DFT-PBEsol predicts that TaW<sub>4</sub> [C2/m] (+2.4% biaxial strain parallel to (001)) has a lattice parameter a of 13.40 Å, a b-axis length of 4.593 Å, a cell length c of 2.703 Å, a mass per unit volume of 18.49 g/cc, an avg. NN distance r<sub>NN</sub> of 2.703 Å and a shortest bond length from Ta to its first coordination sphere of 2.703 Å. DFT-PBEsol gives HfNb [P2<sub>1</sub>/m] (cell parameters taken from TaNb) a DOS within ~0.2 eV of E<sub>F</sub> of 1.298 states/eV per atom and a ⟨v<sub>F</sub>⟩ of 3.449 10⁵ m/s. DFT (r2SCAN) predicts that CdO<sub>4</sub>Zn<sub>3</sub> [I-42m] (cell parameters taken from MgZn<sub>3</sub>O<sub>4</sub>) has an average electron effective mass of 0.14 m0. PBE+D3(BJ) predicts that Mo<sub>2</sub>SSe<sub>3</sub> [P-6m2] ((0001) biaxial strain, ε<sub>∥</sub> = -1.5%, ε<sub>⊥</sub> = 0) has an avg. NN distance r<sub>NN</sub> of 2.476 Å, a shortest bond length from Mo to its first coordination sphere of 2.401 Å and a longest Mo–X distance (X = first-shell neighbor) of 2.519 Å. DFT (r2SCAN) predicts that Al1 Ga1 In2 O6 [Cm] (remark: doubtful) has a directional harmonic mean hole mass ⟨1/m<sub>h</sub>*⟩⁻¹ of 3.474 m0. MACE-MPA-0 (machine-learned potential) gives AlMn<sub>2</sub>V [P4/mmm] a cell volume per atom of 12 Å^3/atom. DFT-PBEsol gives CuKN<sub>2</sub>Ti [P-4m2] an average electron effective mass of 0.45 m0. DFT-PBE gives CuInTe2 [I-42d] a mass per unit volume of 5.748 g/cc, an avg. NN distance r<sub>NN</sub> of 2.673 Å, a lattice parameter a of 6.297 Å, a cell length c of 12.64 Å and a mean bond length between the In site and its 4 nearest neighbours of 2.859 Å. In the lab, CuInTe2 (I-42d) shows a density of 6.1 g/cm³ (chalcopyrite) and a = 6.179, c = 12.36 Å. DFT-PBEsol gives BaO<sub>6</sub>SrZr<sub>2</sub> [Fm-3m] a B<sub>0</sub> of 164 GPa. DFT-PBEsol gives CoCu<sub>3</sub>Ni<sub>2</sub>Sn<sub>2</sub> [Pm] ([100] axis strained uniaxially by +3%) a DOS within ~0.2 eV of E<sub>F</sub> of 0.606 states/eV per atom, an energy relative to the unstrained structure of 4.146 meV per atom and a uniaxial stress (tension positive) of 3.397 GPa. SCAN predicts that rocksalt indium(III) nitride (starting from the halite prototype) has a ΔE relative to the ZB phase of 174.7 meV per atom. DFT-PBEsol gives CdO<sub>8</sub>W<sub>2</sub>Zn [P2] (+3% biaxial strain parallel to (100)) (remark: doubtful) a directional harmonic mean hole mass ⟨1/m<sub>h</sub>*⟩⁻¹ of 1.143 m0 and an energy relative to the unstrained structure of 12.68 meV per atom. AM05 predicts that CrCuAs [P-62m] (remark: not the ground state) has a net spin moment of 1.3 μB per atom. DFT-PBEsol gives Hf<sub>2</sub>O<sub>9</sub>SnSr<sub>3</sub> [P4/mmm] a heat of formation of -3.1 eV per atom. DFT-PBEsol gives Cu<sub>2</sub>GaO<sub>4</sub>Sc [P-3m1] a B<sub>0</sub> of 154 GPa. DFT-PBEsol gives BBe<sub>2</sub>F<sub>2</sub>KO<sub>3</sub> [R32] a low-frequency dielectric constant of 6. DFT-PBEsol predicts that InN<sub>3</sub>ScY [P3m1] has a B<sub>0</sub> of 186 GPa. PBE+D3(BJ) gives Se<sub>3</sub>SnTeZr [P3m1] a calculated band-gap energy of 0.0 eV. DFT-PBE gives cubic BaTiO3 [Pm-3m] (+3% uniaxial strain along [001]) a calculated min. direct gap of 1.792 eV. Measurements on unstrained BaTiO3 (Pm-3m) find a band gap of 3.41 eV (thermal gap from high-temperature equilibrium conductivity (above 600 C), conductivity minimum vs PO2). LAK predicts that Al<sub>3</sub>CuNi [P3m1] has a DOS within ~0.2 eV of E<sub>F</sub> of 0.189 states/eV per atom. DFT-PBE gives Hf<sub>5</sub>N<sub>6</sub>Ti [P-3m1] a DOS within ~0.4 eV of E<sub>F</sub> of 0.323 states/eV per atom. DFT-PBE predicts that NiPtSi<sub>4</sub>Ti<sub>2</sub> [Pm] has a cell volume per atom of 15 Å^3/atom. DFT-PBEsol gives AlGa<sub>3</sub>P<sub>4</sub> [P-43m] (cell parameters taken from AlIn<sub>3</sub>P<sub>4</sub>) (remark: without LO-TO splitting) an ω<sub>max</sub>(Γ) of 338 1/cm. WC predicts that rhombohedral trinickel disulfide has a DOS within ~0.2 eV of E<sub>F</sub> of 0.382 states/eV per atom. GFN1-xTB (tight binding) gives WS2 [P63/mmc] (+2.4% biaxial strain in the (0001) plane) a min. optical phonon freq. at Γ (imag. as negative) of 22.29 1/cm. DFT-PBEsol predicts that iron platinum [Pm-3m] (remark: not the ground state) has a net spin moment of 1.7 μB per atom. In experiments on FePt (L1_0, P4/mmm), the saturation moment per atom is 1.7 μB (approximate value, magnetometry). DFT (LDA) predicts that KO<sub>6</sub>ScTi<sub>2</sub> [Fm-3m] has a cell volume per atom of 11 Å^3/atom. DFT-PBEsol predicts that magnesium tin nitride [P3m1] (at 8 GPa) has a lattice parameter a of 3.361 Å, a cell length c of 5.417 Å, a mass per unit volume of 5.358 g/cc, an avg. NN distance r<sub>NN</sub> of 2.013 Å, a shortest bond length from Mg to its first coordination sphere of 2.021 Å and a longest Mg–X distance (X = first-shell neighbor) of 2.079 Å. r2SCAN+rVV10 gives fcc lanthanum [Fm-3m] a ⟨v<sub>F</sub>⟩ of 4.443 10⁵ m/s, a G<sub>Hill</sub> of 11.63 GPa, an aggregate Young's modulus Y (VRH) of 30.60 GPa, an energy relative to hcp of -16.18 meV per atom, an isotropic Poisson ratio (VRH) of 0.315 and a longitudinal wave velocity of the polycrystalline aggregate of 2.587 km/s. Measurements on it find a Poisson's ratio of 0.28 (fcc, polycrystal, derived from measured elastic moduli). Measurements on La (4-layer polytype, P63/mmc) find a Young's modulus of 36.6 GPa (CRC handbook value). Measurements on La (dhcp, P63/mmc) find a shear modulus of 14.9 GPa. Measurements on La (α, P63/mmc) find a longitudinal speed of sound of 2770 m/s. PET-OMAD-S (machine-learned potential) gives AgBPb [P63/mmc] a min. optical phonon freq. at Γ (imag. as negative) of -245.0 1/cm. DFT-PBE predicts that Mo<sub>2</sub>RuW [Fm-3m] (remark: without LO-TO splitting) has an ω<sub>max</sub>(Γ) of 168 1/cm. DFT (r2SCAN) gives HfO<sub>8</sub>Ti<sub>3</sub> [Cmmm] (+3% biaxial strain parallel to (100)) a longest Ti–X distance (X = first-shell neighbor) of 2.093 Å and an ε<sub>⊥</sub> (normal to the (100) plane) of -1.222 %.